Computed values

Crystal; Symmetry; System; Theory; Remark; Result; expt.
SrPt2; Fd-3m; -; r2SCAN; -; volume per atom 20 Å³ per atom; -
antifluorite Rb2Se; Fm-3m; -; PBEsol; -; calculated band gap 1.8 eV; -
CoIrNi2Cu4; Pm; superlattice period 1 + 1; r2SCAN; doubtful: it includes the strain energy of another functional's geometry; formation energy per atom 0.1 eV/atom; -
germanium carbide (GeC); -; freestanding sheet, double layer, interlayer rotation 180°, C at the Ge top site; HSE06; -; calculated smallest direct gap 2.923 eV; -
Ti6BSi2; P-62m; -; LDA; -; electronic DOS in a window of about ±0.4 eV centered on the Fermi energy 0.740 states/eV per atom; -
InBN2; P3m1; -; PBE; -; calculated band gap 0.8 eV; -
ordered Rb0.5K0.5Cl; P4/mmm; superlattice period 1 + 1; LDA; -; volume per atom 26 Å³ per atom; -
TlAlSeTe; R3m; -; PBE+D3(BJ); -; volume per atom 30 Å³ per atom; -
Fe4MnPtPd2; Pmmm; superlattice period 2 + 2; PBEsol; -; formation energy per atom 0.0 eV/atom; -
BaFCl; P4/nmm; -; PBE+SOC; -; volume per atom 24 Å³ per atom; volume = 23.25 Å³/atom (diffraction)
Mo2Co3Pt3; P-4m2; -; r2SCAN; -; "electronic DOS in a window of about ±0.4 eV centered on the Fermi energy 0.861 states/eV per atom; spin polarization around the Fermi energy 26.26 %; highest spin magnetic moment among all atomic sites 1.781 μB"; -
InAlGaN3; Pmm2; superlattice period 1 + 1; r2SCAN+rVV10; -; CBM effective mass 0.17 m_e; -
ordered In0.5Ga0.5Sb0.75As0.25; Cm; superlattice period 1 + 1; PBEsol; doubtful: it includes the strain energy of another functional's geometry; formation energy per atom -0.1 eV/atom; -
ordered InSe0.5S0.5; -; freestanding sheet, double layer, interlayer rotation 180°, Se at the S top site; HSE06@PBE; doubtful; valence band maximum below the vacuum level 6.6 eV; -
BiAsSe2Te; -; freestanding sheet, double layer, interlayer rotation 180°, Te at the Se top site; r2SCAN; -; calculated band gap 0.6 eV; -
indium monosulfide (InS); -; freestanding sheet, parallel bilayer, S-on-In stacking; revPBE+D3(BJ); -; valence band maximum below the vacuum level 6.0 eV; -
hcp Pd; P63/mmc; -; PBEsol; -; "mass per unit volume 12.11 g/cm³; mean nearest-neighbour distance 2.720 Å; a-axis length 2.720 Å; lattice constant c 4.556 Å; mean Pd–neighbor distance (12 nearest neighbors) 2.744 Å"; Pd (cubic, Fm-3m): density = 12.02 g/cm³ (293 K)
GST124 (GeSb2Te4); -; freestanding sheet, parallel-stacked bilayer, Te on top of Te; HSEsol; doubtful: the step to a band edge, which was taken from another method's bands, may not hold here; electron work function 4.3 eV; -
WMoSe2S2; P3m1; -; GLLB-SC; -; calculated band gap 1.3 eV; WMoSe2S2 (alloy, P63/mmc): optical gap = 1.74 eV (nanostructure, UV-Vis absorbance)
Zr6AlSn; Pm-3; -; r2SCAN; -; volume per atom 22 Å³ per atom; -
Bi2ScAlO6; R3m; superlattice period 1 + 1; PBEsol; -; directional harmonic mean hole mass ⟨1/mh*⟩⁻¹ 1.528 m_e; -
CoPdBiAs; Pmm2; -; r2SCAN; -; calculated band gap 0.0 eV; -
cubic SrSnO3; Pm-3m; -; rigid-ion Morse (force field); -; volume per atom 13 Å³ per atom; SrSnO3 (Pnma): volume = 13.07 Å³/atom (diffraction)
ZnCdSeTe; P3m1; 4 + 4 superlattice; PBEsol; -; volume per atom 28 Å³ per atom; -